- AgTlTe (P4/nmm): DFT-r2SCAN volume per atom 29.7 Å³ per atom; vs observed: AgTlTe (Pnma): volume 27.44 Å³/atom (diffraction)
- Ba3FeBi2O9 (P-3m1), at 3 GPa: DFT-PBEsol volume per atom 14.4 Å³ per atom
- Hf2BC (Amm2): PET-MAD-S 1.6 (machine-learned potential) volume per atom 12.0 Å³ per atom
- Hf2NbVN2 (Pm): DFT-r2SCAN volume per atom 13.5 Å³ per atom
- ScSnO2 (C2/m): optPBE-vdW volume per atom 15.4 Å³ per atom
- ScGaAl2N4 (P-42m), -3% uniaxial strain along [001]: WC volume per atom 11.7 Å³ per atom
- C40 TaSi2 (P6422): DFT-r2SCAN volume per atom 14.4 Å³ per atom; vs observed: volume 14.47 Å³/atom (diffraction)
- KLiCdTe2 (P3m1): DFT-r2SCAN volume per atom 32.1 Å³ per atom
- TaRhIrAl (Pmmm): DFT-HSE06 volume per atom 14.8 Å³ per atom
- IrPtAl2 (Cmmm): N12 volume per atom 13.8 Å³ per atom
- Ta2Ti2MoP5 (P-6m2): DFT-r2SCAN volume per atom 15.5 Å³ per atom
- BeZn2Ge3As6 (C2): DFT-r2SCAN volume per atom 21.5 Å³ per atom
- MgNi2Si2 (I4/mmm): DFT (LDA) volume per atom 13.4 Å³ per atom
- ZrPtS2Se2 (C2/m): rVV10 volume per atom 23.3 Å³ per atom
- YFeB2O6 (R-3): DFT-PBEsol (remark: not the ground state) volume per atom 10.3 Å³ per atom
- ZrNbSi2O7 (C2): DFT-PBEsol (remark: doubtful: the cells may be in different spin or electronic states, so their differences needn't come from the stated change) volume per atom 11.8 Å³ per atom
- Rb2HOBr (P21/m), +1% uniaxial strain along [001]: DFT-PBEsol volume per atom 25.7 Å³ per atom
- InHCl (I4/mmm): DFT-PBEsol (remark: doubtful: two programs disagree under PBEsol) volume per atom 25.1 Å³ per atom
- TaNbMo6 (P4/mmm): PET-OMat-S (machine-learned potential) volume per atom 16.3 Å³ per atom
- TiCoIrSn (I-4m2): DFT-HSE06 volume per atom 14.7 Å³ per atom
- In2S (P-3m1): SCAN+rVV10 volume per atom 25.1 Å³ per atom
- YZr2Rh2Pt (I4/mmm): DFT-PBEsol volume per atom 18.5 Å³ per atom
- Na2LiBi (P63/mmc): DFT-r2SCAN volume per atom 27.1 Å³ per atom
- Al3BP3N (Pmm2): HSE03+SOC volume per atom 15.5 Å³ per atom